Calculated properties

Calculations on Hf substituting for Ca in Ca2SnO4 [Pbam] (1 in 8) with HSE06 hybrid DFT yield a lattice constant a of 5.729 Å, a lattice constant b of 9.772 Å, a lattice constant c of 3.298 Å, a mean distance from the doped site to its 7 nearest neighbours of 2.227 Å and a change in volume per atom of 1.315 %.
Calculations on Fe13Ge3 [Pm-3m, No. 221] with r2SCAN meta-GGA yield a lattice constant a of 5.766 Å. Experimentally, it has a = 5.763 Å.
With r2SCAN meta-GGA, we obtain for Cu2PdY3 [P4/mmm, No. 123] a lattice constant a of 3.474 Å, a lattice constant c of 10.45 Å, a density of 6.587 g/cm³, a mean distance to the nearest neighbour of 3.009 Å and a shortest distance between two atoms of 3.006 Å.
With r2SCAN meta-GGA, we obtain for Si_Sb (next to 4 Sb and 6 Zr) in Sb4Zr3 [I4/mmm, No. 139] (12.5% Si) a lattice constant a of 3.819 Å, a lattice constant c of 22.08 Å, a mean distance from the doped site to its 10 nearest neighbours of 3.149 Å and a change in volume per atom of -3.499 %.
With r2SCAN meta-GGA, we obtain for AsRhTi [P31m, No. 157] a lattice constant a of 6.467 Å and a lattice constant c of 3.730 Å.
Calculations on a (10-10)-cut slab of In2Rh2Sn (about 8 Å thick (on the ordered crystal's own axes)) with DFT (PBEsol) yield a lattice constant a of 4.438 Å, a lattice constant b of 5.524 Å, a mean distance to the nearest neighbour of 2.642 Å and a height between the outermost atoms of 6.358 Å.
Calculations on Ni_Zr in B2Zr [P-3m1, No. 164] (1 in 18) with r2SCAN meta-GGA yield a lattice constant a of 3.158 Å, a lattice constant c of 3.557 Å, a mean distance from the doped site to its 12 nearest neighbours of 2.589 Å and a change in volume per atom of -0.439 %.
With HSE06 hybrid DFT, we obtain for BrHYb [P4/nmm, No. 129] a lattice constant a of 3.846 Å, a lattice constant c of 8.731 Å, a density of 6.529 g/cm³, a mean distance to the nearest neighbour of 2.564 Å and a mean distance from Br to its 13 nearest neighbours of 3.438 Å. In the lab, it shows a = 3.911 Å (powder, Guinier X-ray diffraction).
With r2SCAN meta-GGA, we obtain for Zn substituting for Ni in BaTiNiP2 [I-4m2] (1 in 5) a lattice constant a of 3.948 Å, a lattice constant c of 13.13 Å, a mean distance from the doped site to its 4 nearest neighbours of 2.477 Å and a change in volume per atom of 1.301 %.
Calculations on O substituting for F (site 5 of 5) in AgSeF5 [Cc] (1 in 20) with DFT (PBEsol) yield a lattice constant a of 8.447 Å, a lattice constant b of 6.661 Å, a lattice constant c of 8.347 Å, a mean distance from the doped site to its nearest neighbour of 1.742 Å and a change in volume per atom of -0.577 %.
With r2SCAN meta-GGA, we obtain for Mn substituting for Fe in WFePd6 [P4/mmm] (1 in 4) a lattice constant a of 3.894 Å, a lattice constant c of 7.771 Å, a mean distance from the doped site to its 12 nearest neighbours of 2.788 Å and a change in volume per atom of 0.500 %.
With HSE06 hybrid DFT, we obtain for S_O in Ca4O6Pd [R-3c, No. 167] (1 in 24) a lattice constant a of 9.405 Å, a lattice constant c of 11.29 Å, a mean distance from the doped site to its nearest neighbour of 2.270 Å and a change in volume per atom of 3.032 %.
Calculations on Ge_Ti in γ′-Co3Ti (1 in 8) with r2SCAN meta-GGA (remark: doubtful) yield a lattice constant a of 3.583 Å, a mean distance from the doped site to its 12 nearest neighbours of 2.512 Å and a change in volume per atom of -0.299 %.
With rVV10, we obtain for I3Pu [Cmcm, No. 63] a lattice constant a of 4.265 Å, a lattice constant b of 14.09 Å and a lattice constant c of 10.04 Å. As measured, I3Pu (Cmcm) has a = 4.33 Å (powder, Debye-Scherrer X-ray diffraction, on the paper's own axes).
With DFT (PBEsol), we obtain for AgBa3S6U [R-3c, No. 167] a lattice constant a of 12.10 Å and a lattice constant c of 13.69 Å.
With r2SCAN meta-GGA, we obtain for Pb5SnTe6 [C2/m, No. 12] a lattice constant a of 7.973 Å, a lattice constant b of 13.81 Å, a lattice constant c of 7.973 Å, a density of 7.705 g/cm³, a mean distance to the nearest neighbour of 3.230 Å and a β of the conventional cell of 109.5 °.
With r2SCAN meta-GGA, we obtain for Te_Sb (next to 3 Al and 1 Ga) in AlAs5Ga6Sb2 [P1, No. 1] (1 in 6) a lattice constant a of 4.132 Å, a lattice constant b of 4.121 Å, a lattice constant c of 23.64 Å, a mean distance from the doped site to its 4 nearest neighbours of 2.707 Å and a change in volume per atom of 0.882 %.
Calculations on Sn_Al in AlN2Y [P-4m2, No. 115] (1 in 8) with r2SCAN meta-GGA yield a lattice constant a of 3.434 Å, a lattice constant c of 4.875 Å, a mean distance from the doped site to its 4 nearest neighbours of 2.177 Å and a change in volume per atom of 2.638 %.
Calculations on NiTe [R3m] with r2SCAN meta-GGA yield a lattice constant a of 10.47 Å and a lattice constant c of 3.622 Å.
Calculations on Ga substituting for B (site 2 of 3) in AlB5N6 [C2] (1 in 20) with r2SCAN meta-GGA yield a lattice constant a of 8.447 Å, a lattice constant b of 3.796 Å, a lattice constant c of 5.336 Å, a mean distance from the doped site to its 4 nearest neighbours of 1.853 Å and a change in volume per atom of 3.014 %.
With r2SCAN meta-GGA, we obtain for Co_Fe in FeMoV2 [P4/mmm, No. 123] (1 in 8) (remark: doubtful: the cells may be in different spin or electronic states, so their differences needn't come from the stated change) a lattice constant a of 4.209 Å, a lattice constant c of 3.033 Å, a mean distance from the doped site to its 8 nearest neighbours of 2.590 Å and a change in volume per atom of 3.886 %.
Calculations on Co5Fe [P4/mmm, No. 123] with r2SCAN meta-GGA yield a lattice constant a of 2.478 Å, a lattice constant c of 10.73 Å, a density of 8.836 g/cm³, a mean distance to the nearest neighbour of 2.464 Å and a shortest distance between two atoms of 2.457 Å.
With r2SCAN meta-GGA, we obtain for Ir_Co in CoGe2Ni3Si2 [Amm2, No. 38] (1 in 4) a lattice constant a of 3.275 Å, a lattice constant b of 6.278 Å, a lattice constant c of 9.501 Å, a mean distance from the doped site to its 6 nearest neighbours of 2.469 Å and a change in volume per atom of 1.556 %.
With r2SCAN meta-GGA, we obtain for K_Sr in AgCu2Sb2Sr [P-3m1, No. 164] (1 in 4) a lattice constant a of 4.387 Å, a lattice constant c of 8.077 Å, a mean distance from the doped site to its 6 nearest neighbours of 3.396 Å and a change in volume per atom of 1.267 %.